{"compound": "A15 Cr3Pt", "method": "r2SCAN+SOC", "volume [Å³ per atom]": 12.4, "observed": "volume = 13.08 Å³/atom (diffraction)"}
{"compound": "cubic antiperovskite HNa3Se", "method": "LDA", "volume [Å³ per atom]": 17.1}